Calculated properties

YCu₂ (space group Imma) was studied in LAK, where its lattice constant a equals 4.399 Å, its lattice constant b equals 6.977 Å and its lattice constant c equals 7.300 Å. Measurements on it find a = 4.308, b = 6.891, c = 7.303 Å (diffraction, on the paper's own axes).
zinc blende boron antimonide was studied in r2SCANh, where its lattice constant a equals 5.235 Å.
Within rev-vdW-DF2, Ta₄AlC₃ MAX phase is found to have a lattice constant a of 3.126 Å and a lattice constant c of 24.170 Å. In experiments on it, a = 3.1, c = 24.1 Å (α).
Fe2CoGa (space group F-43m) was studied in optB86b-vdW, where its lattice constant a equals 5.679 Å.
RDP (space group I4̄2d) was studied in vdW-DF2, where its lattice constant a equals 7.662 Å and its lattice constant c equals 7.390 Å. In experiments on RbH2PO4 (I-42d), a = 7.607, c = 7.299 Å (neutron diffraction).
Within rVV10, PbSiO3 (space group P2/c) is found to have a lattice constant a of 11.260 Å, a lattice constant b of 7.097 Å, a lattice constant c of 13.091 Å and a cell angle β of 119.32 degrees. When it is measured, a = 11.195, b = 7.037 Å (single crystal, single-crystal X-ray diffraction, on the paper's own axes).
Within vdW-DF-cx, NaSb (space group P2₁/c) is found to have a lattice constant a of 6.743 Å, a lattice constant b of 6.368 Å, a lattice constant c of 12.409 Å and a cell angle β of 117.04 degrees. As measured, NaSb (P21/c) has a = 6.8, b = 6.34, c = 12.48 Å (experimental cell quoted from Crystal Structures 1, on the paper's own axes).
Within revPBE, K₂CuGa₃Se₆ (space group C2/c) is found to have a lattice constant a of 11.328 Å, a lattice constant b of 11.365 Å, a lattice constant c of 21.507 Å and a cell angle β of 97.65 degrees.